Simulation summary

Q: What does PBE+D3(BJ) give for HfSSe (P3m1)?
A: The volume is 22.9 Å³/atom.

Q: What does vdW-DF give for Mg3ZnSiGeO8 (P3m1)?
A: The volume is 11.6 Å³/atom.

Q: What does PW91 give for Na2HF (P4/mmm)?
A: The volume is 13.3 Å³/atom.

Task: estimate the PET-OMAD-S (machine-learned potential) result for AgIrRu2 (#47).
Answer: volume 14.3 Å³/atom

Task: estimate the PET-MAD-S 1.6 (machine-learned potential) result for CMoNTa (#187).
Answer: volume 10.8 Å³/atom

Task: estimate the DFT-PBEsol result for α-Al2O3.
Answer: volume 8.6 Å³/atom
Measurements on it find a volume of 8.49 Å³/atom (298 K, diffraction).

Task: estimate the MACE-MPA-0+D3(BJ) (machine-learned potential) result for MgO6Zn5 (#157).
Answer: volume 12.1 Å³/atom

Task: estimate the PET-MAD-S 1.6 (machine-learned potential) result for B2 TiZn.
Answer: volume 15.3 Å³/atom

Q: What does DFT-PBE give for ilmenite-type MnNiO3 (remark: not the ground state)?
A: The volume is 9.7 Å³/atom.

Task: estimate the r2SCAN+rVV10 result for Cl3FeRb (#194).
Answer: volume 24.7 Å³/atom

Task: estimate the DFT-PBEsol result for SnS2 (I-42d).
Answer: volume 27.5 Å³/atom

Task: estimate the SevenNet-0 (machine-learned potential) result for Cd3MgSe2Te2 (#156).
Answer: volume 32.3 Å³/atom